Calculated properties

FeTaGe in P-62m, #189, in the unit cell of CrFeGe
functional: r²SCAN
net magnetic moment: 0.49 μB per atom

Fe5Y3GeO14 in P3, #143
functional: PBE+U
net magnetic moment: 0.22 μB per atom

MoCo3 in P-6m2
functional: GGA-PBE
net magnetic moment: 1.04 μB per atom

NiScO3 in P4mm, #99, in the unit cell of ScFeO3
functional: GGA-PBEsol
net magnetic moment: 0.21 μB per atom

Zn2MnLa in P4/mmm, #123, ferromagnetic order
functional: GGA-PBE
net magnetic moment: 0.85 μB per atom

LaNiO3 in R-3c
functional: HSEsol
net magnetic moment: 0.20 μB per atom

Li2CoMn3O8 in C2/m
functional: r²SCAN
net magnetic moment: 0.71 μB per atom

Al2CoPt in P4/mmm, #123
functional: SCAN
net magnetic moment: 0.22 μB per atom

CoFe in P21/m
functional: TPSS
net magnetic moment: 2.21 μB per atom
experiment: CoFe (Pm-3m): net moment = 2.42 μB/atom (at room temperature, by vibrating sample magnetometry, on an annealed powder)

AlVC2 in P3m1, +2% uniaxial strain along [0001], other dimensions held
functional: GGA-PBEsol
net magnetic moment: 0.02 μB per atom

HfTi2VO8 in Cm
functional: GGA-PBE
net magnetic moment: 0.08 μB per atom

FeLaS3 in Pm-3m, #221
functional: HSE03
net magnetic moment: 0.93 μB per atom